Calculated properties

According to HSE06@PBE, Li2BrCl (P4/mmm) has a calculated E_gap of 6.82 eV.

According to LDA, wurtzite InAs has a volume per atom of 27.2 Å3/atom. In experiments on InAs (F-43m), the volume is 27.79 Å³/atom (diffraction).

According to CHGNet 0.3.0 (machine-learned potential), Ga3AsP2O12 (C2) (ε_biax = -1.6% in the (001) plane) has a strain energy of 0.757 meV per atom and an average in-plane stress (σxx + σyy)/2 (tensile > 0) of -0.562 GPa.

At the PBE level, In2AlAsSb2 (P3m1) (ε_biax = -0.8% in the (0001) plane) shows a volume per atom of 31.6 Å3/atom.

According to PBEsol, antiperovskite Na3OCl (ε_biax = -1% in the (111) plane) has a harmonic mean of the directional hole effective masses of 1.633 m_0, a strain energy of 0.877 meV per atom and an average in-plane stress (σxx + σyy)/2 (tensile > 0) of -0.701 GPa.

According to SevenNet-0 (machine-learned potential), YbSnWO6 (P4mm) (under 3 GPa) has a volume per atom of 13.6 Å3/atom.

According to GFN1-xTB (tight binding), a 2D slab of NbWS2Se2 has an average DOS within approximately ±0.2 eV of the Fermi level of 0.711 states/eV per atom.

At the PBEsol level, SrPd2AsP (I4mm) shows a volume per atom of 18.3 Å3/atom.